When tetragonal KHF$_{2}$ is calculated with r²SCAN, the bulk modulus B is 32 GPa. Experimentally, it has a bulk modulus of 25.1 GPa (powder). We ran r²SCAN+rVV10 on TaPdTe$_{5}$ (Cmcm) and found that its mean Bader effective charge Q$_{B}$ of Pd is -0.20 e, its mean Bader effective charge Q$_{B}$ of Ta is 1.40 e and its mean Bader effective charge Q$_{B}$ of Te is -0.24 e.